Computed values

[rev-vdW-DF2] AlGeS3 (space group P-31m): energy of formation = -0.8 eV per atom
[GGA-PBEsol] C15 Co₂Nb: volume = 12 Å³ per atom [measured: volume = 12.95 Å³/atom (diffraction)]
[r²SCAN+D3(BJ)] SiCl3 (space group R-3), +2.25% shear strain between [1-100] and [11-20]: energy relative to the unstrained cell = 0.314 meV/atom, shear stress = 0.152 GPa
[HSE] Co₃CuS₄Se₄ (space group No. 12): volume = 17 Å³ per atom
[GGA-PBEsol] TiPdNi4 (space group F-43m), +1.2% uniaxial strain along [001]: density of states within about 0.2 eV of the Fermi level = 1.069 states/eV per atom, energy relative to the unstrained cell = 1.220 meV/atom, uniaxial stress, positive in tension = 2.895 GPa
[r²SCAN] Ba₂Cu₂F₂PSb (space group No. 99): calculated band gap = 0.0 eV
[optB86b-vdW] Fe₃Pt₄Si (space group No. 139): density of states within about 0.2 eV of the Fermi level = 0.729 states/eV per atom, spin polarisation near the Fermi level = -44.14 %, largest spin moment on one atom = 2.842 μB
[GGA-PBEsol] Cd₄SSe₃TeZn (space group No. 5), 40% unlike-species pairs, C2 ordering (remark: doubtful: it relaxed to a cell whose proportions differ from the given one's by over 8%): volume = 27 Å³ per atom
[WC] Ag₄Co₃Cu (space group No. 123): net moment = 0.6 μB per atom
[GGA-PBEsol] La2YIn3S6 (space group C2/m), +1.5% biaxial strain in the (010) plane: volume = 27 Å³ per atom
[MACE-MPA-0 (machine-learned potential)] Au2CdGeS3Te (space group Cm) (remark: without LO-TO splitting): top optical phonon = 316 cm⁻¹
[GGA-PBEsol] O₄Rb₃Rh (space group No. 139), using the Cs₃RhO₄ cell parameters: net moment = 0.2 μB per atom
[GAM] Ru4Ir5 (space group I4/mmm): density of states within about 0.2 eV of the Fermi level = 0.979 states/eV per atom
[AK13] C₅H₃I₂N (space group No. 42), P = 1 GPa (remark: doubtful): mean electron mass = 6.76 electron masses
[HSE12] FeMnZn₄ (space group No. 71): volume = 15 Å³ per atom
[PET-OMat-S (machine-learned potential)] CoCuNdP₂ (space group No. 119): energy of formation = -0.8 eV per atom
[HSE06+D3] Br₄C (space group No. 121): calculated smallest direct gap = 4.279 eV, median energy of the optical transitions = 10.58 eV
[r²SCAN] VS (space group Pnma): density of states within about 0.2 eV of the Fermi level = 0.874 states/eV per atom
[MACE-MPA-0 (machine-learned potential)] Co₇Ni₂ (space group No. 162): elastic constant C44 = 94.71 GPa, Poisson's ratio (Hill average) = 0.278, longitudinal speed of sound in a polycrystal = 6.288 km/s, transverse speed of sound in a polycrystal = 3.488 km/s, elastic Debye temperature = 521.1 K
[PET-MAD-S 1.6 (machine-learned potential)] HgLa₂Rh₃ (space group No. 166) (remark: without LO-TO splitting): top optical phonon = 231 cm⁻¹
[SevenNet-l3i5 (machine-learned potential)] PRuSb (space group No. 31): volume = 18 Å³ per atom
[r²SCAN] S₃Sr (space group No. 41), (001) plane strained biaxially by -2.4%: volume = 25 Å³ per atom
[PET-OMat-S (machine-learned potential)] In2Ga5N6Sb (space group R3m): lowest optical phonon at the zone centre (negative if imaginary) = 21.84 cm⁻¹
[DFT-LDA] NbO₆Pb₂Y (space group No. 12) (remark: doubtful: it includes the strain energy of another functional's geometry): energy of formation = -2.6 eV per atom
[N12] C₆FI₂N₃O₆ (space group No. 5) (remark: doubtful: it includes the strain energy of another functional's geometry): energy of formation = 0.0 eV per atom
[WC] Al₃Nb₂Ni (space group No. 166): density of states within about 0.2 eV of the Fermi level = 0.612 states/eV per atom
[SevenNet-l3i5 (machine-learned potential)] BaGa₅Ni₂ (space group No. 71): volume = 19 Å³ per atom
[PET-OMat-S (machine-learned potential)] CsRbNa2Cd2O4 (space group C2), +2.4% biaxial strain in the (001) plane: volume = 20 Å³ per atom
[GGA-PBEsol] CoPt₂Si₃Ti₃ (space group No. 156): density of states within about 0.2 eV of the Fermi level = 0.541 states/eV per atom
[MACE-MPA-0 (machine-learned potential)] GeO₃Sn (space group No. 160): elastic constant C44 = 28.86 GPa, Poisson's ratio (Hill average) = 0.309, longitudinal speed of sound in a polycrystal = 5.072 km/s, transverse speed of sound in a polycrystal = 2.664 km/s, elastic Debye temperature = 364.7 K
[MACE-MPA-0 (machine-learned potential)] V4Re3 (space group R-3m) (remark: without LO-TO splitting): top optical phonon = 281 cm⁻¹
[SG4] WAl2 (space group P6422): volume = 15 Å³ per atom